How well do first-principles methods describe Gd2NBr3 (P-1)?

### Volume
| source | value | notes |
|---|---|---|
| r²SCAN+rVV10 | 26.36 Å³/atom | calculated |
| DFT-r2SCAN | 27.21 Å³/atom | calculated |
| PBE+U | 29.08 Å³/atom | calculated |
| experiment | 26.43 Å³/atom | diffraction |